Simulation summary

PBE run on zirconium silicate (ZrSiO4) (Pmmm) finished: volume = 10.8 Å3/atom; vs lab value: ZrSiO4 (I41/amd): volume 10.93 Å³/atom (diffraction)
LDA run on selenium (Se) (P3121), biaxial ε_∥ = +1%, (0001) plane finished: volume = 23.2 Å3/atom; vs lab value: unstrained Se (P3121): volume 26.10 Å³/atom (diffraction)
LAK run on PbHF (F-43m) finished: volume = 17.3 Å3/atom
r2SCAN+D3(BJ) run on Ga2AlIn3S3Se3 (Cm) finished: volume = 25.4 Å3/atom
PET-OMat-S (machine-learned potential) run on platinum (Pt) (Fm-3m), external pressure of 6 GPa finished: volume = 15.3 Å3/atom; vs lab value: Pt (Fm-3m) at ambient pressure: volume 15.09 Å³/atom (diffraction)
SevenNet-l3i5 (machine-learned potential) run on RbW2O6 (Fm-3m), -1.5% biaxial strain in the (001) plane finished: volume = 13.4 Å3/atom
PBE run on RuTiO4 (P21/c) finished: volume = 9.8 Å3/atom
MACE-MPA-0 (machine-learned potential) run on Al2In4P3Sb3 (P3m1) finished: volume = 29.1 Å3/atom
PBEsol run on Ge3Si5 (Cmm2), uniaxially strained by +1.6% along [010] finished: volume = 21.3 Å3/atom
PET-OMat-S+D3(BJ) (machine-learned potential) run on tetradymite-type Sb2SeTe2 (R-3m), biaxial ε_∥ = +1.5%, (0001) plane finished: volume = 29.6 Å3/atom; vs lab value: unstrained Sb2SeTe2 (R-3m): volume 30.32 Å³/atom (302 K, diffraction)
PET-OMat-S (machine-learned potential) run on PbRh (P63/mmc) finished: volume = 21.3 Å3/atom; vs lab value: PbRh (P6/mmm): volume 20.61 Å³/atom (diffraction)
PBE run on delafossite AgScO2 finished: volume = 14.2 Å3/atom
PBE run on Zr2CN (P4/mmm) finished: volume = 12.6 Å3/atom
PET-OMat-S (machine-learned potential) run on Ag3CsO2 (P-3m1), biaxial ε_∥ = -0.8%, (0001) plane finished: volume = 27.2 Å3/atom
optB88-vdW run on AlIn5Sb6 (P3m1) finished: volume = 35.7 Å3/atom
SevenNet-l3i5 (machine-learned potential) run on TiNbO4 (P-4m2) finished: volume = 10.6 Å3/atom
PET-OMat-S+D3(BJ) (machine-learned potential) run on BaCs2GeI6 (P4/mmm), external pressure of 1.5 GPa finished: volume = 47.1 Å3/atom
PBE+D3(BJ) run on SbTaSe4 (P-6m2), biaxial ε_∥ = -1%, (0001) plane finished: volume = 22.9 Å3/atom
PBEsol run on bismuth monotelluride (BiTe) (Fm-3m) finished: volume = 32.7 Å3/atom; vs lab value: volume 33.85 Å³/atom (diffraction)
rSCAN run on Sn8AuPd (C222), biaxial ε_∥ = +1.6%, (010) plane finished: volume = 25.2 Å3/atom
rigid-ion Morse (force field) run on strontium titanate (SrTiO3) (Amm2) (remark: doubtful) finished: volume = 12.1 Å3/atom; vs lab value: SrTiO3 (Pm-3m): volume 11.91 Å³/atom (diffraction)
LDA run on Pb5C4Ge (R3m) finished: volume = 19.2 Å3/atom
PET-OMat-S (machine-learned potential) run on cuprite-type silver oxide finished: volume = 18.6 Å3/atom; vs lab value: volume 17.98 Å³/atom (diffraction)
PBEsol run on Sn3SeTe2 (P-3m1), external pressure of 4 GPa finished: volume = 27.4 Å3/atom